Calculated properties

orthorhombic ZrPtSi (No. 62), c > a > b by r2SCAN -> a-axis length 6.628 angstrom, cell length b 3.913 angstrom, lattice parameter c 7.566 angstrom; vs lab value: a = 6.597, b = 3.902, c = 7.54 Å (powder XRD, on the paper's own axes)
bare (110)-oriented molybdenum surface, Si atom (bonded to 4 Cl) of intact adsorbed SiCl4, at a coverage of 0.89/nm² by r²SCAN ΔSCF on r²SCAN+rVV10 geometries (remark: its lab check passed, but had no case like this; at best metastable, as a reacted form is lower) -> binding energy of the Si 2p3/2 photoemission line (zero at the Fermi level, calibrated using one measured line) 103.28 eV
dissociation of adsorbed SiFI2 into adsorbed SiFI and an adsorbed I atom on Si-terminated MnP-type RhSi(011) (axes b < a < c) by harmonic transition-state theory on optB88-vdW//rev-vdW-DF2 (remark: the same calculation in rev-vdW-DF2 missed its lab check on barriers; no saddle was found on the path) -> log10(k_rev/s⁻¹) at 300 °C, per site at unit coverages 9.0
amorphous InGaZnO4 of low density (5.24 g/cm³), O atom (neighbours Ga at 1.84 Å (which has 4 O), Zn at 1.90 Å (4 O), In at 2.09 Å (5 O); 3.32 Å from the defect) at an O vacancy holding one H (charge -1; as H on metal; the missing O was bonded to 1 In, 1 Ga and 1 Zn; nearest metals Zn at 1.5 Å, Ga at 1.9 Å, In at 2.2 Å, Zn at 2.7 Å and In at 3.1 Å) by HSE06 on r²SCAN geometries (remark: such values missed their lab check; a learned potential made the glass; metals trap two of the electrons, and in HSE06 such forms are almost never as stable as charge +1) -> nuclear quadrupole coupling constant C_Q of ¹⁷O 5.12 MHz, quadrupolar asymmetry parameter ηQ 0.22
single Si vacancy in a freestanding MoSi2N4 monolayer by dielectric-dependent range-separated hybrid r²SCAN (remark: such values missed their lab check) -> ε(0/-) − Ev 0.64 eV, Ec − ε(0/-) 2.21 eV, absolute (0/-1) transition level (vacuum level = 0) -5.39 eV
monoclinic Al8Mo3 (No. 12), Al-on-Mo antisite defect (AlMo), multiplicity 2, point group 2/m at the site, lattice parameter β of 101 degrees by PBEsol + dilute-defect thermodynamics (remark: not checked against measurements) -> E_f^eff (300 °C, stoichiometric) 2.90 eV, Arrhenius formation energy at 300 °C in Al-rich material (0.2 at.% excess Al) 1.06 eV, Arrhenius formation energy at 300 °C in Mo-rich material (0.2 at.% excess Mo) 4.60 eV
cleavage by aqueous H3PO4 of the Nb–N bond in a NbO(OH)2-NHNbO(OH)2 cluster modeling the oxidized surface of niobium nitride, 3 additional explicit waters, etchant concentration 1 mol/L, via initial coordination of the entering group to the metal by ωB97M-V/C-PCM//B3LYP-D4 (remark: this method missed its lab check; includes the metal's uptake of water; the metal may hold too few waters; forms with a further bridge, which can be much lower, were left out) -> G_rel of the reactant complex (RC) at 25 °C, with the infinitely separated reactants set to zero -20.5 kJ/mol, ΔG of TS1 for Nb-O bond formation at 25 °C with respect to the separate reactants -12.2 kJ/mol, G(first intermediate) − G(separated reactants) at 25 °C (intermediate with the bond intact and a new non-water group on the metal) -21.6 kJ/mol, G(TS2) − G(separated reactants) for H transfer at 25 °C -19.7 kJ/mol, G(INT2) − G(separated reactants) at 25 °C (bond intact, new non-aqua ligand on the metal) -100.0 kJ/mol, ΔG(isolated reactants → TS3) at 25 °C with the Nb-O bond forming in TS3 -73.7 kJ/mol
scandium-doped wurtzite GaN (50% of cation sites), (0001)-oriented film at -2% biaxial strain, single Ga24Sc24N48 special quasirandom structure by r²SCAN+rVV10 (remark: not checked against measurements) -> a-axis lattice parameter 3.315 angstrom, lattice constant c 5.258 angstrom
substrate-free HfO2 film with a thickness of 6 cation layers, cut parallel to the (001) plane of the polar Pca21 crystal, polar c axis, 2 O replaced by 2 F apiece on each surface per 26 Å² cell, faces labeled by the as-cut polarization by PBEsol on r²SCAN+rVV10 geometries (remark: not checked against measurements) -> total energy of the corresponding bulk phase relative to the bulk m-phase (P21/c) 60.0 meV per cation
the reaction SiH2F2* → SiH2F* + F* on Ni-terminated δ-Ni2Si(100) (axes b < a < c) by r²SCAN+rVV10//rev-vdW-DF2 (remark: not checked against measurements) -> reaction energy with each species adsorbed separately 0.41 eV
clean (100) surface of TiN, surface N atom (bonded to 5 Ti, and to W of the adsorbate; level with the adsorbate-free surface's top heavy atom) beside intact adsorbed WF6, at a coverage of 0.86/nm² by RPBE ΔSCF on r²SCAN+rVV10 geometries (remark: its lab check passed, but had no case like this) -> binding energy of the N 1s photoemission line (zero at the Fermi level, calibrated using one measured line) 397.51 eV, N 1s relative binding energy (substrate line set to zero) 0.29 eV
Ru(CH3C(O)CC(CH3)O) adsorbed on Al-terminated RuAl(100) by r²SCAN+rVV10//rev-vdW-DF2 (remark: the same calculation in rev-vdW-DF2 missed its lab check) -> ΔEf [Ru(s), CH4(g), H2O(g), H2(g) reference] 5.92 eV
W (110), bare, reaction MoF6 → MoF5* + F* at a full inhibitor layer of bis(dimethylamino)dimethylsilane (bound by SiMe2(NMe2)2 → SiC4H12N* + C2H6N*; 1.3 per nm²), A = 1.48 nm², P = 10 Pa by transition-state theory on optB88-vdW//r²SCAN+rVV10 (remark: not checked against measurements; an unconfirmed saddle; other bonds change too; the inhibitors move aside, over an unknown barrier; with estimated vibrations) -> log₁₀ of the net reaction rate per surface site (s⁻¹) at 250 °C, side reactions ignored 4.2, log₁₀ of the net reaction rate per surface site (s⁻¹) at 400 °C, side reactions ignored 4.1, log₁₀ of the net reaction rate per surface site (s⁻¹) at 550 °C, side reactions ignored 4.1
BH* on Co(0001) by rev-vdW-DF2 -> Bader charge on the adsorbate (net) -0.08 e, adsorption-induced work function shift Δφ for a surface area of 0.85 nm² per adsorbate 0.07 eV, highest unscaled harmonic adsorbate frequency ω_max 2527 1/cm
amorphous Si3N4 surface bearing 4.3 fluorine atoms and 4.3 NH groups per square nanometer, etch step (*N)3SiF + CHF3(g) → (*N)2SiF2 + *N(CHF2) (CHF3 breaking the Si-N back bond), reacting Si: initial d(Si-F) = 1.58 Å, d(Si-N) = 1.73, 1.77, 1.80 Å, 1.73 Å bond broken, 1.16 nm² supercell by HSE06-D3(BJ)//r²SCAN+rVV10 (remark: not checked against measurements; one patch of a glass that a learned potential made; one site of one small amorphous model; the surface is metastable, as it has a lower form) -> E_ads of the reactant (negative if bound) -0.28 eV, reaction energy from separated reactants to product at the most favorable site found -0.81 eV
3C-GaP, interstitial Cu atom (Cu_{i}), charge state +1, free-carrier scattering neglected by HSE06 (partly with r²SCAN force constants) + T-matrix and Boltzmann transport (remark: the same calculation in r2SCAN missed its lab check on dopants that give free carriers; the defect's scattering is probably a little low; may not be converged in the phonon mesh) -> lattice thermal conductivity at 300 K for a defect concentration of 1 × 10¹⁷ cm⁻³ 112 W/mK, phonon thermal conductivity at 300 K and a defect density of 1 × 10¹⁸ cm⁻³ 102 W/mK, lattice thermal conductivity κl (300 K, 1e19 defects/cm³) 72.8 W/mK, κ_latt(300 K) at a defect concentration of 1×10²⁰ cm⁻³ 38.5 W/mK, lattice part of the thermal conductivity at 300 K with 1 × 10²¹ defects per cm³ 18.1 W/mK
2H-AlN, Ca-for-Al substitution (CaAl), total spin moment of 2 μB in the +1 charge state and 1 μB in the 0 charge state by HSE06 -> ε(+/0) − Ev 0.46 eV, Ec − ε(+/0) 5.13 eV
Ru (0001), bare, reaction [CH3S]* + Ru(EtCp)2 → EtCp* + [CH3S]Ru(EtCp) (Ru(EtCp)2 = bis(ethylcyclopentadienyl)ruthenium) at a full inhibitor layer of methanethiol (bound by MeSH → CH3S* + ½ H2; 6.3 per nm²), A = 1.57 nm², P = 10 Pa by transition-state theory on rev-vdW-DF2//r²SCAN+rVV10 (remark: not checked against measurements; from a constrained structure, not a true saddle; with estimated vibrations) -> log₁₀ of the net reaction rate per surface site (s⁻¹) at 150 °C, side reactions ignored -48.5, log₁₀ of the net reaction rate per surface site (s⁻¹) at 250 °C, side reactions ignored -39.6, log₁₀ of the net reaction rate per surface site (s⁻¹) at 350 °C, side reactions ignored -33.4
monoclinic (P21/c) Hf0.5Zr0.5O2 with Gd on 6.25% of cation sites and F on 3.12% of anion sites, relaxed lattice parameters and positions (zero stress), one Hf15Zr15Gd2O62F2 SQS, no configurational averaging by LDA (remark: not checked against measurements) -> short lattice constant of the pseudocubic cell 5.102 angstrom, intermediate pseudocubic lattice constant 5.177 angstrom, longest edge of the pseudocubic cell 5.252 angstrom
the reaction SiHF3* → SiHF2* + F* on Si-terminated IrSi(011) (axes b < a < c) by optB88-vdW//rev-vdW-DF2 (remark: the same calculation in rev-vdW-DF2 missed its lab check; the path may rise further; only an estimate, as no saddle converged; further bonds break past the saddle) -> energy barrier for the surface reaction from the adsorbed initial state 0.15 eV, transition-state energy referenced to the vapor-phase reactant -0.16 eV
In/Ta co-substituted anatase TiO2 with 2 In and 2 Ta on the Ti sublattice per 8 f.u., energetically most favorable arrangement found, stress-free cell (P-1) by DD-PBE0 on r²SCAN+rVV10 geometries (remark: not checked against measurements) -> calculated energy band gap 4.0 eV
manganese cluster (n = 3) on a monolayer WS2 support, no reaction with the surface by rev-vdW-DF2 (remark: the same calculation in r2SCAN+rVV10 missed its lab check; its magnetic state differs between methods) -> energy of the heaped or upright form less the flat-lying form -0.49 eV
Zn and Si co-doped wurtzite AlN (16.7% and 16.7% of cation sites, respectively), (0001)-oriented film at -3% biaxial strain, single Al32Zn8Si8N48 special quasirandom structure by LDA (remark: not checked against measurements) -> static k value perpendicular to the c-axis at fixed strain 8.38, ε∥(0) for E ∥ c at fixed strain 9.60
substitutional Cl on Mo sites at the MoSi2(110)/TiN(111) interface (tetragonal MoSi2, N-terminated TiN), interfacial solute density of one atom per 0.71 nm², 4:9 surface cells in coincidence at 0.1°, TiN side strained by 0.9% and 0.6% by PBEsol (remark: the same calculation in r2SCAN missed its lab check; an idealized interface, with no sites tried inside the TiN; the fracture surfaces are metastable) -> change in Griffith work of interfacial separation per solute atom (Rice-Wang, negative if embrittling), solute on the MoSi2 fracture surface -5.92 eV
[Cu(H2O)4]^+ + C2H2O2S^2- = [Cu(C2H2O2S)(H2O)2]^- + 2 H2O (aqueous), ligand, in any protonation state: thioglycolate by ωB97M-V/SMD//B3LYP-D4 with 12 explicit outer waters plus a DLPNO-CCSD(T) correction found without them (remark: the same calculation in ωB97M-V/SMD missed its lab check; the method's mean absolute error on like measurements is 2.3 log units) -> log10 of the stability constant at 25 °C 14.5
amorphous SiO2 of low density, one HCl molecule, at one cell's lowest site, centred 3.29 Å from the nearest atom of the undisturbed glass, closest contact H to O 2.01 Å by r²SCAN on r²SCAN+rVV10 geometries (remark: not checked against measurements; the glass is a bond-switching model) -> energy of solution from the gas phase (negative if energetically favourable) -0.23 eV
gas-phase ion-pair formation e⁻ + Ta(NtBu)(NMe2)2 → Ta(NMe2)2⁺ + NtBu⁻ + e⁻ by ωB97M-V//ωB97X-D3(BJ) (remark: not checked against measurements; a ground state's spin is unsure; spin-contaminated) -> thermochemical onset at 0 K 11.32 eV
the aqueous cleavage of the Si-Si bond of Si(OH)F-Si on an edge of a ten-atom cage cut from silicon and capped with H, as on a (100) face (a cluster model of silicon) by HF2⁻, 3 further explicit waters, etchant at 1 mol/L, associative path by r²SCAN-D4/SMD//B3LYP-D4 (remark: this method missed its lab check) -> Gibbs free energy of the product complex relative to the separated reactants at 25 °C -100.1 kJ/mol
IrI* → Ir* + I* step on the mixed Al–Ir-terminated IrAl(110) slab by rev-vdW-DF2 (remark: this method missed its lab check) -> energy barrier for the surface reaction from the adsorbed initial state 0.34 eV
elementary step Ti(C2H4)F3* → TiF3* + C2H4* on Al-terminated γ-phase TiAl(110) by harmonic transition-state theory on optB88-vdW//rev-vdW-DF2 (remark: the same calculation in rev-vdW-DF2 missed its lab check on barriers) -> lg(k_fwd/s⁻¹) at 200 °C 4.6, lg(k_fwd/s⁻¹) at 300 °C 6.1, lg(k_fwd/s⁻¹) at 400 °C 7.1, log10(k_rev/s⁻¹) at 300 °C, per site at unit coverages 12.7
amorphous indium gallium zinc oxide with an atomic ratio of In:Ga:Zn = 3:1:2, O atom (of a hydroxyl; neighbours Zn at 1.94 Å (which has 4 O), In at 2.13 Å (4 O); H at 1.023 Å; 1.02 Å from the defect) at interstitial H (charge -1; as a hydroxyl; nearest metals Zn at 2.5 Å, Ga at 2.6 Å, Zn at 2.6 Å, Zn at 2.6 Å and In at 2.7 Å) by r²SCAN ΔSCF (remark: a learned potential made the glass; it may ionize in a larger cell; metals trap two of the electrons, and in HSE06 such forms are almost never as stable as charge +1; includes a lasting rearrangement of the glass; without the cell's charged background, about 0.2 eV higher per unit of positive charge) -> ΔBE(O 1s) relative to the O mean in the defect-free film 0.42 eV
an O dangling bond (backed by one Hf) with added H near the interface of amorphous HfO2 on monolayer WSe2, 1.3 Å into the amorphous HfO2 from interface 1 by HSE06+D3(BJ) (remark: one site in one model; a lower structure may be missing; not checked against measurements) -> energy released on binding a free H atom, with the defect in charge state 0 both before and after 5.42 eV, binding energy (positive if bound) relative to a free H atom (Fermi level at the VBM of monolayer WSe2) 5.07 eV, binding energy (positive if bound) relative to a free H atom (Fermi level at mid-gap of monolayer WSe2) 4.50 eV, binding energy (positive if bound) relative to a free H atom (Fermi level at the CBM of monolayer WSe2) 3.63 eV